Calculations on IrMnMoGe in F-43m with r2SCAN (remark: doubtful) yield a density of electronic states g(E) within roughly 0.2 eV on either side of the Fermi level of 0.314 states/eV per atom, a ⟨vF⟩ of 3.214 10⁵ m/s, a spin polarization near the Fermi level of 80.20 %, an isotropic shear modulus μ (Hill approximation) of 96.93 GPa, a Young's modulus (Voigt–Reuss–Hill average) of 252.6 GPa and a c11 of 317.4 GPa.
With N12, we obtain for C14H18Br2At2N2 in P-1 a calculated direct gap Eg,dir of 2.328 eV.
With r2SCAN, we obtain for MnTiSe8 in P422 a ΔHf of -0.33 eV per atom.
With rSCAN, we obtain for KAsTe3 in Immm (remark: doubtful: it includes the strain energy of another functional's geometry) a ΔHf of -0.27 eV per atom.
With r2SCAN+D3(BJ), we obtain for AlGaPbBr6 in R3 (+1% uniaxial strain along [11-20]) an orientationally averaged effective hole mass (harmonic average) of 1.175 mₑ, an E_strain of 0.103 meV per atom and an axial stress under uniaxial loading (tensile positive) of 0.142 GPa.
Calculations on ordered Fe2In0.5Ga0.5N in P-6m2 with HSE06 (remark: doubtful) yield a ΔHf of 0.10 eV per atom.
Calculations on AgNa2Fr3SbP in R3m with PET-MAD-S 1.6 (machine-learned potential) yield an atomic volume of 36.5 Å³ per atom.
Calculations on P2S3 in P21/m with r2SCAN+D3(BJ) yield a density of 2.619 g/cm3, a mean NN distance of 2.176 Å, a unit-cell parameter a of 7.340 Å, a unit-cell parameter b of 3.460 Å, a lattice parameter c of 7.894 Å and a β (conventional cell) of 90.40 degrees.
With BEEF-vdW, we obtain for Hf7AlC2N2 in Pmm2 a ΔHf of -0.78 eV per atom.
Calculations on Ga2NbV2 in P4/mbm with HSEsol yield an atomic volume of 14.4 Å³ per atom.
With PET-OMat-S (machine-learned potential), we obtain for FeMo3 in Pm-3n a bulk elastic modulus of 194 GPa.
With HSE06, we obtain for MgMo5Te8 in F-43m an atomic volume of 26.3 Å³ per atom.
With PET-OMAD-S (machine-learned potential), we obtain for In6N5As in P31m (-0.8% uniaxial strain along [11-20]) an atomic volume of 17.1 Å³ per atom.
With mBEEF, we obtain for Pb3Zn4SiAs8 in C2 a calculated band gap of 0.00 eV.
Calculations on YInRu2O7 in Imma with HISS (remark: not the ground state) yield a magnetic moment per atom of 0.36 Bohr magnetons per atom.
Calculations on Zn3MnS2Te2 in R-3m with r2SCAN yield a density of electronic states g(E) within roughly 0.2 eV on either side of the Fermi level of 0.202 states/eV per atom, a spin polarization near the Fermi level of 4.81 % and a largest local spin magnetic moment μ_spin of 4.454 μ_B.
Calculations on HfZr3Mo2Si4 in Amm2 with HSE06 yield a calculated band gap of 0.00 eV.
In the lab, PbCl2 (Pnma) shows a volume of 25.91 Å³/atom (diffraction). With PET-OMat-S (machine-learned potential), we obtain for cotunnite (PbCl2) in Pnma an atomic volume of 28.2 Å³ per atom.
In the lab, Cu2CeSi2 (I4/mmm) shows a volume of 16.59 Å³/atom (198 K, diffraction). With SCAN, we obtain for Cu2CeSi2 in I4/mmm an atomic volume of 15.8 Å³ per atom.
Calculations on ordered Sn0.5Ge0.5S0.5Se1.5 in P3m1 with r2SCAN+D3(BJ) yield a ΔHf of -0.31 eV per atom.
Calculations on AlZnCo2Pd2Ti2 in P-4m2 with PBEsol yield a c33 of 246.3 GPa, a c44 of 96.53 GPa, a Poisson's ratio (Voigt–Reuss–Hill average) of 0.345, a polycrystalline longitudinal sound velocity of 5.778 km/s, a vt (polycrystal) of 2.813 km/s and a Debye temperature ΘD from the average sound velocity of 398.3 K.
With r2SCAN, we obtain for ordered LaAs0.8Sb0.2 in R-3m a calculated band gap of 0.00 eV.
With r2SCAN, we obtain for AlBiH6 in Fm-3m a ΔHf of 0.30 eV per atom.
Calculations on TiOF2 in P4/mmm with MACE-MPA-0 (machine-learned potential) yield an isotropic shear modulus μ (Hill approximation) of 75.56 GPa, a Young's modulus (Voigt–Reuss–Hill average) of 190.5 GPa, a c11 of 274.2 GPa, a c12 of 51.46 GPa, a c13 of 19.06 GPa and a c33 of 494.9 GPa.
With LDA, we obtain for Sn4Cu2Ag in C2/m (in the unit cell of NiCu2Sn4) a density of electronic states g(E) within roughly 0.2 eV on either side of the Fermi level of 0.340 states/eV per atom.
With PBEsol, we obtain for Zr2SC MAX phase a density of electronic states g(E) within roughly 0.2 eV on either side of the Fermi level of 0.188 states/eV per atom.
With PET-OMat-S (machine-learned potential), we obtain for Pd6MnTi in P4/mmm an atomic volume of 15.1 Å³ per atom.
With LDA, we obtain for Sr2SeI2 in R-3m a ΔHf of -2.23 eV per atom.
With PBEsol+D3, we obtain for PrAlH6 in R-3m a largest local spin magnetic moment μ_spin of 2.122 μ_B.
With HSE06, we obtain for ZnPt5 in P4/mmm an atomic volume of 14.8 Å³ per atom.
Calculations on Zr5Al3 in I4/mcm (-0.75% uniaxial strain along [001]) with BEEF-vdW yield a calculated band gap of 0.00 eV.
Calculations on β-Cr2N (uniaxially strained by -0.8% along [0001]) with revTPSS yield a density of electronic states g(E) within roughly 0.2 eV on either side of the Fermi level of 1.027 states/eV per atom.